First-principles data

trigonal Ba<sub>2</sub>SrTi<sub>3</sub>O<sub>9</sub> [P3m1, no. 156] by rigid-ion Morse (force field) (remark: doubtful) -> Voigt–Reuss–Hill shear modulus 89.50 GPa, Young's modulus E in the Hill approximation 227.3 GPa, maximum zone-centre phonon frequency ω<sub>max</sub> of the modelled cell 759.9 cm⁻¹, enthalpy of mixing ΔH<sub>mix</sub> from the R3m end members BaTiO<sub>3</sub> and SrTiO<sub>3</sub> 3.330 meV/atom, ν (Hill average) 0.270, aggregate compressional wave velocity V<sub>P</sub> 7.043 km/s
cubic BaPbAlTaO<sub>6</sub> [F-43m, no. 216] by revPBE -> Voigt–Reuss–Hill shear modulus 86.05 GPa, Young's modulus E in the Hill approximation 218.2 GPa, maximum zone-centre phonon frequency ω<sub>max</sub> of the modelled cell 757.4 cm⁻¹, enthalpy of mixing ΔH<sub>mix</sub> from the Fm-3m end members Ba<sub>2</sub>AlTaO<sub>6</sub> and Pb<sub>2</sub>AlTaO<sub>6</sub> 0.621 meV/atom, ν (Hill average) 0.268, aggregate compressional wave velocity V<sub>P</sub> 5.705 km/s
triclinic SnGe<sub>2</sub>SiO<sub>8</sub> [P-1, no. 2] by MACE-MPA-0+D3(BJ) (machine-learned potential) -> Voigt–Reuss–Hill shear modulus 133.3 GPa, Young's modulus E in the Hill approximation 334.2 GPa, maximum zone-centre phonon frequency ω<sub>max</sub> of the modelled cell 820.5 cm⁻¹, enthalpy of mixing ΔH<sub>mix</sub> from the C2/m end members Ge<sub>3</sub>SiO<sub>8</sub> and Sn<sub>3</sub>SiO<sub>8</sub> 30.96 meV/atom
orthorhombic Cd<sub>2</sub>HgSTe<sub>2</sub> [Imm2, no. 44] by DFT (LDA) -> Voigt–Reuss–Hill shear modulus 14.84 GPa, Young's modulus E in the Hill approximation 40.56 GPa, ν (Hill average) 0.366, aggregate compressional wave velocity V<sub>P</sub> 3.293 km/s, polycrystalline transverse sound velocity 1.512 km/s, elastic Debye temperature θ<sub>D</sub> 162.6 K
trigonal Y<sub>3</sub>C<sub>2</sub>Br [P-3m1, no. 164] by DFT (LDA) -> Voigt–Reuss–Hill shear modulus 59.49 GPa, Young's modulus E in the Hill approximation 147.8 GPa, elastic stiffness coefficient c<sub>11</sub> 202.4 GPa, elastic stiffness coefficient c<sub>12</sub> 59.69 GPa, elastic stiffness coefficient c<sub>13</sub> 47.12 GPa, elastic stiffness coefficient c<sub>33</sub> 156.4 GPa
trigonal InGaAlAs<sub>3</sub> [P3m1, no. 156] by DFT-PBEsol -> Voigt–Reuss–Hill shear modulus 35.08 GPa, Young's modulus E in the Hill approximation 89.12 GPa, elastic stiffness coefficient c<sub>11</sub> 116.3 GPa, elastic stiffness coefficient c<sub>12</sub> 40.23 GPa, elastic stiffness coefficient c<sub>13</sub> 34.76 GPa
rhombohedral ordered Mg<sub>0.8</sub>Cd<sub>0.2</sub>S [R3m, no. 160] by MACE-MPA-0 (machine-learned potential) -> Voigt–Reuss–Hill shear modulus 18.28 GPa, Young's modulus E in the Hill approximation 49.40 GPa, elastic stiffness coefficient c<sub>11</sub> 86.47 GPa, elastic stiffness coefficient c<sub>12</sub> 43.42 GPa, elastic stiffness coefficient c<sub>13</sub> 37.02 GPa, elastic stiffness coefficient c<sub>33</sub> 91.27 GPa
Si3C2Ge [Imm2] by SevenNet-l3i5 (machine-learned potential) -> Voigt–Reuss–Hill shear modulus 71.64 GPa, Young's modulus E in the Hill approximation 178.8 GPa, ν (Hill average) 0.248, empirical Vickers hardness estimate 10.82 GPa, aggregate compressional wave velocity V<sub>P</sub> 7.637 km/s, polycrystalline transverse sound velocity 4.420 km/s
tetragonal Ba<sub>4</sub>Sc<sub>2</sub>TaNbO<sub>12</sub> [I4/mmm, no. 139] by MACE-MPA-0 (machine-learned potential) -> Voigt–Reuss–Hill shear modulus 88.29 GPa, Young's modulus E in the Hill approximation 220.0 GPa, maximum zone-centre phonon frequency ω<sub>max</sub> of the modelled cell 774.5 cm⁻¹, enthalpy of mixing ΔH<sub>mix</sub> from the P4/mmm end members Ba<sub>2</sub>ScTaO<sub>6</sub> and Ba<sub>2</sub>ScNbO<sub>6</sub> -0.214 meV/atom
monoclinic ZrGeO<sub>4</sub> [P2<sub>1</sub>/c, no. 14] by MACE-MPA-0 (machine-learned potential) -> Voigt–Reuss–Hill shear modulus 103.2 GPa, Young's modulus E in the Hill approximation 265.8 GPa, maximum zone-centre phonon frequency ω<sub>max</sub> of the modelled cell 739.8 cm⁻¹, ν (Hill average) 0.287, aggregate compressional wave velocity V<sub>P</sub> 7.603 km/s, polycrystalline transverse sound velocity 4.155 km/s
Zr2TaC2N [I4/mmm] by PET-MAD-S 1.6 (machine-learned potential) -> Voigt–Reuss–Hill shear modulus 150.0 GPa, Young's modulus E in the Hill approximation 366.8 GPa, elastic stiffness coefficient c<sub>11</sub> 396.1 GPa, elastic stiffness coefficient c<sub>12</sub> 187.2 GPa, elastic stiffness coefficient c<sub>13</sub> 63.68 GPa, elastic stiffness coefficient c<sub>33</sub> 562.4 GPa
rhombohedral Y<sub>2</sub>O<sub>3</sub> [R-3c, no. 167] by MACE-MPA-0+D3(BJ) (machine-learned potential) -> Voigt–Reuss–Hill shear modulus 59.73 GPa, Young's modulus E in the Hill approximation 156.6 GPa, elastic stiffness coefficient c<sub>11</sub> 246.8 GPa, elastic stiffness coefficient c<sub>12</sub> 131.0 GPa, elastic stiffness coefficient c<sub>13</sub> 88.08 GPa, elastic stiffness coefficient c<sub>33</sub> 170.9 GPa; vs measured: Y2O3 (Ia-3): Young's modulus 173 GPa; Y2O3 (cubic, Ia-3): shear modulus 65.5 GPa (polycrystal, 298 K, resonance)
In4Al4AsP3Bi4 [Imm2] by PET-OMat-S (machine-learned potential) -> Voigt–Reuss–Hill shear modulus 19.27 GPa, Young's modulus E in the Hill approximation 50.59 GPa, maximum zone-centre phonon frequency ω<sub>max</sub> of the modelled cell 346.1 cm⁻¹, enthalpy of mixing ΔH<sub>mix</sub> from the Pmm2 end members InAlAsBi and InAlPBi 1.162 meV/atom
cubic IrPd<sub>3</sub> [Pm-3m, no. 221] by PET-OMat-S (machine-learned potential) -> Voigt–Reuss–Hill shear modulus 72.46 GPa, Young's modulus E in the Hill approximation 193.0 GPa, maximum zone-centre phonon frequency ω<sub>max</sub> of the modelled cell 215.1 cm⁻¹, alloy formation energy referenced to the Fm-3m phases of palladium and iridium 125.7 meV/atom, ν (Hill average) 0.332, aggregate compressional wave velocity V<sub>P</sub> 4.507 km/s
rhombohedral ordered PbTe<sub>0.25</sub>Se<sub>0.75</sub> [R3m, no. 160] by DFT-PBE -> Voigt–Reuss–Hill shear modulus 13.40 GPa, Young's modulus E in the Hill approximation 35.09 GPa, elastic stiffness coefficient c<sub>11</sub> 60.78 GPa, elastic stiffness coefficient c<sub>12</sub> 22.40 GPa, elastic stiffness coefficient c<sub>13</sub> 20.78 GPa, elastic stiffness coefficient c<sub>33</sub> 35.85 GPa
triclinic Zn<sub>4</sub>SiGe<sub>3</sub>N<sub>8</sub> [P1, no. 1] by PET-MAD-S 1.6 (machine-learned potential) -> Voigt–Reuss–Hill shear modulus 107.7 GPa, Young's modulus E in the Hill approximation 270.5 GPa, maximum zone-centre phonon frequency ω<sub>max</sub> of the modelled cell 833.7 cm⁻¹, enthalpy of mixing ΔH<sub>mix</sub> from the Pna21 end members ZnGeN<sub>2</sub> and ZnSiN<sub>2</sub> 4.713 meV/atom